We ran PBEsol on a Fe(Cu) center in CuAl [R-3m] (substituted fraction x = 1/16) and found that its cell parameter a is 2.740 Å, its c is 12.21 Å, its mean distance between the dopant and its 12 nearest neighbours is 2.645 Å and its relative change in volume per atom is -0.634 %. We ran rev-vdW-DF2 on a sheet of α-GeSe [Pnma] (2 layers) and found that its mean NN distance is 2.559 Å, its z_max − z_min of the atomic positions is 8.146 Å and its average interlayer spacing is 5.546 Å. We ran PET-MAD-S 1.6 (machine-learned potential) on Y2ScInN4(11-20) [R3m] (thickness t = 5.0 Å) and found that its surface energy is 2.51 J/m². We ran GLLB-SC on Zr2GeSiO8 [P2/m] and found that its calculated band gap Eg is 3.84 eV. We ran PBEsol on the (001) surface of β-FeB [Pnma] (7.9 Å film) and found that its magnetic moment per atom is 0.82 Bohr magnetons per atom. We ran PET-OMat-S (machine-learned potential) on CaV2As2 [P-3m1] and found that its heat of formation is -0.56 eV/atom. When a Ge(Si)^0 center in ordered Mg2Si0.5Ge0.5 [R-3m] (in-plane biaxial strain of +1.6%, (0001) orientation (pseudocubic {111}), 24-atom simulation cell, elemental phases as reference) is calculated with PBE, the E_form is -0.36 eV. We ran PBEsol on a N(O) center (site 5 of 5) in silica [C2] (substituted fraction x = 1/24) and found that its cell parameter a is 6.878 Å, its b-axis length is 7.648 Å, its c is 6.818 Å, its mean distance between the dopant and its 2 nearest neighbours is 1.678 Å and its relative change in volume per atom is 0.720 %. We ran PET-OMat-S (machine-learned potential) on molybdenum ditelluride [Pa-3] and found that its average volume per atom is 25.5 Å³ per atom. Experiment gives MoTe2 (P63/mmc) a volume of 24.96 Å³/atom (diffraction). We ran PBE+D3(BJ) on an ultrathin sheet of ordered Sn0.5Ge0.5Se2 [C2/m] (number of layers: 2) and found that its E_vac − E_CBM is 5.57 eV. We ran rigid-ion Morse (force field) on the (10-10) surface of Mg5ZnO6 [P31m] (9.9 Å film) and found that its surface energy is 1.28 J/m². When a Te(P) center in Na3AlP2 [Ibam] (6.25% Te-doped) is calculated with HSE06 (remark: doubtful), the net spin magnetic moment per cell is 1 μB. We ran PBE+D3(BJ) on a v(Se)^0 center (next to 1 Hf and 2 Zr) in Hf2ZrSe6 [C2/m] (27-atom cell, chemical potentials of the pure elements) (remark: doubtful) and found that its E_form is 3.28 eV. When In2Ga2AlAs3P2 [Cm] is calculated with SevenNet-l3i5 (machine-learned potential), the average volume per atom is 24.6 Å³ per atom. We ran PBE on 2H-silicon carbide and found that its calculated band gap Eg is 2.29 eV. Experiment gives it a band gap of 3.2 eV (2H). We ran LDA on BaCaSn2O6 [P4/mmm] and found that its average volume per atom is 13.2 Å³ per atom. When an ultrathin sheet of SnPtSe4 is calculated with PBEsol, the calculated band gap Eg is 0.82 eV. We ran PBE on α-germanium(001) (slab thickness 4.3 Å, H-passivated) and found that its ionization potential (IP) is 5.47 eV. We ran PBE on Ba2SrZr2SnO9 [P3m1] (remark: doubtful) and found that its harmonic mean of the directional hole effective masses is 1.201 m_0. We ran PBE on TiTa2(0001) [P-3m1] (thickness t = 11.3 Å) (remark: doubtful: it includes the strain energy of another functional's geometry) and found that its surface energy is 2.66 J/m². When a (11-20) film of TiTaC (about 9 Å thick, with Nb for the outermost Ta) is calculated with PBEsol, the N(E) within ~0.2 eV of EF is 0.791 states/eV per atom. When ordered Ga0.2Al0.8Sb(100) [Imm2] (thickness t = 6.5 Å) is calculated with vdW-DF2, the ionization potential (IP) is 4.88 eV. When a vanadium-for-Hf substitution in a sheet of hafnium nitride chloride (substituted fraction x = 1/8) is calculated with PBE, the cell parameter a is 3.559 Å, the z_max − z_min of the atomic positions is 6.238 Å, the mean distance between the dopant and its 4 nearest neighbours is 1.963 Å and the change in the in-plane area per atom is -1.613 %. We ran r2SCAN on an O(N) center (site 2 of 3) in Hf3CN2 [P2/m] (substituted fraction x = 1/8) and found that its energy of substitution is -1.01 eV. We ran MEAM (force field) on MnCoNi2 [Pmmm] and found that its polycrystalline shear modulus in the Voigt-Reuss-Hill approximation is 72.25 GPa and its Hill Young's modulus EH is 191.4 GPa. When B1 strontium sulfide(110) (thickness t = 12.7 Å) is calculated with PBEsol, the ionization potential (IP) is 4.14 eV. When a (110)-oriented film of PdZnAl (approximately 8 Å thick, with Ag on the outermost Zn sites) is calculated with PBEsol, the mean NN distance is 2.512 Å, the z_max − z_min of the atomic positions is 6.563 Å and the separation between a replacement atom and the closest atom in the rest of the thin film is 2.643 Å. When TiGeSi(001) [C2/c] (thickness t = 8.7 Å) is calculated with r2SCAN, the electron work function is 3.78 eV. When a H(i)^0 center in InGaAl4N6 [Cm] (calculated in a cell of 36 atoms) is calculated with PBEsol (remark: doubtful: the k-mesh, or the interpolation on it, may be too coarse), the net spin magnetic moment per cell is 0.926 μB. When a S(N) center in Ga2NP [P-4m2] (substituted fraction x = 1/8) is calculated with PBE, the energy of substitution is -1.17 eV. We ran PET-MAD-S 1.6 (machine-learned potential) on the (110) surface of WGeSi [I4mm] (9.3 Å film) and found that its surface energy is 1.77 J/m². When α-tin(110) (slab thickness 4.7 Å, H-passivated) is calculated with r2SCAN (remark: doubtful: it includes the strain energy of another functional's geometry), the surface formation energy with respect to the bulk and H2 molecules is 0.468 J/m².